When zinc-blende HfC (No. 216) is calculated with PET-OMAD-S (machine-learned potential), the cell volume per atom is 15.6 A^3/atom. We ran MACE-MPA-0 (machine-learned potential) on B3Sb2As (Imm2) and found that its cell volume per atom is 16.8 A^3/atom. When Ag2SnCSiO7 (P21/m) is calculated with SevenNet-0 (machine-learned potential), the cell volume per atom is 14.1 A^3/atom. When GaIn3Te4 (No. 156) is calculated with CHGNet 0.3.0+D3(BJ) (machine-learned potential) (remark: doubtful: it relaxed to a cell whose proportions differ from the given one's by over 8%), the cell volume per atom is 33.7 A^3/atom. We ran PBEsol on AlGa7P2As6 (No. 146) (-1.2% biaxial strain in the (0001) plane) and found that its cell volume per atom is 19.8 A^3/atom. Measurements on SnCl2 (Pnma) find a volume of 26.49 Å³/atom (diffraction). We ran rVV10 on SnCl2 (P-3m1) and found that its cell volume per atom is 29.9 A^3/atom. When Zn2SSe (No. 156) is calculated with PET-OMat-S+D3(BJ) (machine-learned potential), the cell volume per atom is 21.0 A^3/atom. We ran SevenNet-l3i5 (machine-learned potential) on ZnHgTe2 (No. 156) and found that its cell volume per atom is 33.1 A^3/atom. When Ni3Co3FePt (No. 99) is calculated with r²SCAN+rVV10, the cell volume per atom is 11.4 A^3/atom. When Sn2CaSrO6 (No. 44) is calculated with rigid-ion Morse (force field), the cell volume per atom is 12.9 A^3/atom. We ran rev-vdW-DF2 on Sn2GeSe3 (No. 164) (-0.75% biaxial strain in the (0001) plane) and found that its cell volume per atom is 26.4 A^3/atom. We ran PBE on InNaClI (No. 123) and found that its cell volume per atom is 35.8 A^3/atom. When Al2PAs (No. 160) is calculated with r²SCAN+D3(BJ), the cell volume per atom is 21.4 A^3/atom. When Ni2Pd3Co (No. 38) is calculated with EAM (force field), the cell volume per atom is 13.2 A^3/atom. In experiments on unstrained SnCdLi2S4 (Pmn21), the volume is 22.48 Å³/atom (296 K, diffraction). We ran r2SCAN on wurtz-stannite SnCdLi2S4 (+1.2% biaxial strain in the (001) plane) and found that its cell volume per atom is 23.2 A^3/atom. We ran SevenNet-l3i5 (machine-learned potential) on Al2InSc3N6 (No. 8) and found that its cell volume per atom is 10.8 A^3/atom. When Al2Zn2O5 (No. 194) (at 4 GPa) is calculated with PET-OMat-S (machine-learned potential), the cell volume per atom is 10.3 A^3/atom. When Zn4S3Se (P3m1) is calculated with Stillinger-Weber (force field), the cell volume per atom is 20.6 A^3/atom. When Ge2SSe (No. 6) is calculated with r²SCAN+rVV10, the cell volume per atom is 22.5 A^3/atom. When CoRu3 (No. 44) is calculated with PBE+rVV10L, the cell volume per atom is 12.8 A^3/atom. When AlTi2C MAX phase (No. 194) (at 3 GPa) is calculated with PET-OMat-S (machine-learned potential), the cell volume per atom is 13.7 A^3/atom. We ran PBE+D3(BJ) on Mo2SSe3 (P-6m2) (+1.5% biaxial strain in the (0001) plane) and found that its cell volume per atom is 19.6 A^3/atom. When Mg4SSeTe2 (No. 44) is calculated with PBE, the cell volume per atom is 23.2 A^3/atom. We ran PBEsol on NiHgAl4 (R-3m) (-1% biaxial strain in the (0001) plane) and found that its cell volume per atom is 17.2 A^3/atom. When AlBNP (No. 156) is calculated with PBEsol, the cell volume per atom is 11.4 A^3/atom. We ran LAK on Sn2AuPd (No. 164) (+1% uniaxial strain along [0001]) and found that its cell volume per atom is 23.0 A^3/atom. We ran PBE on TaSbS5 (No. 6) and found that its cell volume per atom is 36.5 A^3/atom. We ran PBE on AlGa2P3 (No. 156) and found that its cell volume per atom is 20.9 A^3/atom. In experiments on TiS2 (P-3m1), the volume is 19.14 Å³/atom (diffraction). We ran LDA on TiS2 (No. 164) and found that its cell volume per atom is 17.3 A^3/atom. In the lab, AlScO3 (Pnma) shows a volume of 9.30 Å³/atom (283 K, diffraction). When AlScO3 (No. 167) is calculated with PBEsol, the cell volume per atom is 9.4 A^3/atom. Measurements on TiSi2 (Fddd) at ambient pressure find a volume of 14.14 Å³/atom (diffraction). When C54 TiSi2 (at 6 GPa) is calculated with r2SCAN, the cell volume per atom is 13.5 A^3/atom. When Co4Cu3Al7 (P3m1) is calculated with PBE, the cell volume per atom is 13.2 A^3/atom.